Calculated properties

[DFT (PBEsol)] GaAlAs2 (Pmc21): shear modulus (Hill average) = 40.00 GPa, Young's modulus (Hill average) = 101.0 GPa
[PET-OMat-S (machine-learned potential)] Sn3As4 (P63/m): shear modulus (Hill average) = 8.88 GPa, Young's modulus (Hill average) = 24.04 GPa, elastic constant C11 = 38.52 GPa, elastic constant C12 = 25.45 GPa, elastic constant C13 = 16.66 GPa, elastic constant C33 = 51.28 GPa
[DFT (PBEsol)] zinc-blende gallium(III) antimonide (F-43m), in the unit cell of GaBi: shear modulus (Hill average) = 26.93 GPa, Young's modulus (Hill average) = 62.15 GPa, elastic constant C11 = 57.13 GPa, elastic constant C12 = 16.32 GPa, elastic constant C44 = 32.42 GPa, Poisson's ratio (Hill average) = 0.154; vs experiment: unstrained GaSb (F-43m): shear modulus 34 GPa (polycrystal, 298 K), C11 88.4 GPa (at 298 K, from ultrasonic wave velocities), C44 43.16 GPa (298 K, ultrasonic wave velocities); unstrained GaSb (zinc blende, F-43m): C12 41.43 GPa; unstrained GaSb (zincblende, F-43m): Young's modulus 88 GPa (isotropic polycrystal average), Poisson's ratio 0.31
[DFT (PBE)] In3AlP2As2 (R3m): shear modulus (Hill average) = 31.06 GPa, Young's modulus (Hill average) = 79.04 GPa, elastic constant C11 = 105.3 GPa, elastic constant C12 = 37.21 GPa, elastic constant C13 = 30.62 GPa
[GFN1-xTB (tight binding)] Ga6NAs5 (P3m1): shear modulus (Hill average) = 26.62 GPa, Young's modulus (Hill average) = 69.71 GPa, elastic constant C11 = 97.90 GPa, elastic constant C12 = 51.68 GPa, elastic constant C13 = 31.64 GPa, elastic constant C33 = 122.7 GPa
[PET-OMat-S (machine-learned potential)] B2 caesium auride: shear modulus (Hill average) = 6.43 GPa, Young's modulus (Hill average) = 15.97 GPa, elastic constant C11 = 19.46 GPa, elastic constant C12 = 5.81 GPa, elastic constant C44 = 6.17 GPa, Poisson's ratio (Hill average) = 0.243
[MACE-MPA-0 (machine-learned potential)] wurtzite HgTe (P63mc), started as wurtzite: shear modulus (Hill average) = 13.20 GPa, Young's modulus (Hill average) = 35.19 GPa, elastic constant C11 = 56.11 GPa, elastic constant C12 = 30.39 GPa, elastic constant C13 = 21.70 GPa, elastic constant C33 = 56.58 GPa; vs experiment: HgTe (F-43m): shear modulus 14.7 GPa, Young's modulus 39.4 GPa (290 K, Hill average from single-crystal stiffnesses)
[PET-OMat-S (machine-learned potential)] Ti2CoAl (P4/mmm): shear modulus (Hill average) = 39.81 GPa, Young's modulus (Hill average) = 108.0 GPa, elastic constant C11 = 178.5 GPa, elastic constant C12 = 73.45 GPa, elastic constant C13 = 118.5 GPa, elastic constant C33 = 154.1 GPa
[DFT (LDA)] monoclinic indium(II) selenide: shear modulus (Hill average) = 18.28 GPa, Young's modulus (Hill average) = 46.49 GPa, Poisson's ratio (Hill average) = 0.272
[PET-OMat-S (machine-learned potential)] Pd7Cu3 (C2): shear modulus (Hill average) = 44.49 GPa, Young's modulus (Hill average) = 121.8 GPa
[DFT (r2SCAN)] Cd3ZnSe4 (P-43m): shear modulus (Hill average) = 18.03 GPa, Young's modulus (Hill average) = 48.76 GPa, elastic constant C11 = 69.08 GPa, elastic constant C12 = 47.93 GPa, elastic constant C44 = 25.77 GPa
[rigid-ion Morse (force field)] pyrite-type germanium(IV) oxide: shear modulus (Hill average) = 121.7 GPa, Young's modulus (Hill average) = 321.3 GPa, elastic constant C11 = 461.6 GPa, elastic constant C12 = 214.2 GPa, elastic constant C44 = 120.5 GPa, Poisson's ratio (Hill average) = 0.320; vs experiment: GeO2 (amorphous): Poisson's ratio 0.21; GeO2 (amorphous, vitreous): shear modulus 18.9 GPa (77 K), Young's modulus 43.3 GPa (298 K)
[DFT (PBEsol)] ZrSn3S8 (R-3m): shear modulus (Hill average) = 24.39 GPa, Young's modulus (Hill average) = 60.53 GPa, elastic constant C11 = 77.57 GPa, elastic constant C12 = 22.66 GPa, elastic constant C13 = 18.21 GPa
[DFT (LDA)] Y3InN4 (R-3m): shear modulus (Hill average) = 108.2 GPa, Young's modulus (Hill average) = 271.2 GPa, elastic constant C11 = 347.4 GPa, elastic constant C12 = 109.6 GPa, elastic constant C13 = 100.9 GPa
[GFN1-xTB (tight binding)] Al3P2As (P3m1): shear modulus (Hill average) = 34.44 GPa, Young's modulus (Hill average) = 88.65 GPa, elastic constant C11 = 123.4 GPa, elastic constant C12 = 46.51 GPa, elastic constant C13 = 38.41 GPa, elastic constant C33 = 131.3 GPa
[PET-MAD-S 1.6 (machine-learned potential)] InAu2Sb3 (Imm2): shear modulus (Hill average) = 12.55 GPa, Young's modulus (Hill average) = 35.25 GPa, Poisson's ratio (Hill average) = 0.404, longitudinal speed of sound in a polycrystal = 3.005 km/s, transverse speed of sound in a polycrystal = 1.207 km/s, elastic Debye temperature = 133.9 K
[MACE-MPA-0 (machine-learned potential)] cubic zirconium trialuminide: shear modulus (Hill average) = 61.64 GPa, Young's modulus (Hill average) = 155.0 GPa, elastic constant C11 = 169.6 GPa, elastic constant C12 = 74.82 GPa, elastic constant C44 = 73.52 GPa, Poisson's ratio (Hill average) = 0.257; vs experiment: ZrAl3 (I4/mmm): Young's modulus 200 GPa (295 K, Berkovich nanoindentation), Poisson's ratio 0.19 (single crystal)
[DFT (PBE)] MgCd3Te4 (P3m1): shear modulus (Hill average) = 12.61 GPa, Young's modulus (Hill average) = 33.77 GPa, elastic constant C11 = 52.83 GPa, elastic constant C12 = 28.49 GPa, elastic constant C13 = 22.63 GPa
[SevenNet-0 (machine-learned potential)] Pb2TiRuO6 (Fm-3m): shear modulus (Hill average) = 39.83 GPa, Young's modulus (Hill average) = 110.9 GPa, elastic constant C11 = 259.2 GPa, elastic constant C12 = 128.6 GPa, elastic constant C44 = 28.27 GPa, Poisson's ratio (Hill average) = 0.393
[EAM (force field)] TiMoPt4 (F-43m): shear modulus (Hill average) = 56.44 GPa, Young's modulus (Hill average) = 154.9 GPa, elastic constant C11 = 269.8 GPa, elastic constant C12 = 167.8 GPa, elastic constant C44 = 60.39 GPa, Poisson's ratio (Hill average) = 0.372
[MACE-MPA-0 (machine-learned potential)] ZnFe2Se4 (Fd-3m): shear modulus (Hill average) = 30.25 GPa, Young's modulus (Hill average) = 77.58 GPa, elastic constant C11 = 90.81 GPa, elastic constant C12 = 43.79 GPa, elastic constant C44 = 35.80 GPa, Poisson's ratio (Hill average) = 0.282
[MACE-MPA-0+D3(BJ) (machine-learned potential)] anatase titanium(IV) oxide: shear modulus (Hill average) = 54.64 GPa, Young's modulus (Hill average) = 148.9 GPa, energy relative to the P3121 structure = -126.6 meV/atom, Poisson's ratio (Hill average) = 0.363, longitudinal speed of sound in a polycrystal = 8.158 km/s, transverse speed of sound in a polycrystal = 3.784 km/s; vs experiment: TiO2 (P42/mnm): Poisson's ratio 0.28 (296 K, purity 99.6%, sample density 4.01 g/cm3), transverse speed of sound 5.14 km/s (Voigt-Reuss-Hill average of measured elastic constants); TiO2 (phase not stated): shear modulus 113 GPa (polycrystal, 298 K), longitudinal speed of sound 9.26 km/s (298 K); TiO2 (rutile, P42/mnm): Young's modulus 283 GPa (ceramic)
[DFT (PBE)] Zn3S2Te (P3m1): shear modulus (Hill average) = 28.00 GPa, Young's modulus (Hill average) = 72.16 GPa, elastic constant C11 = 99.43 GPa, elastic constant C12 = 36.17 GPa, elastic constant C13 = 32.10 GPa
[PET-OMAD-S (machine-learned potential)] CdZn2S3 (P3m1): shear modulus (Hill average) = 26.55 GPa, Young's modulus (Hill average) = 70.57 GPa, elastic constant C11 = 107.8 GPa, elastic constant C12 = 48.23 GPa, elastic constant C13 = 44.52 GPa, elastic constant C33 = 129.8 GPa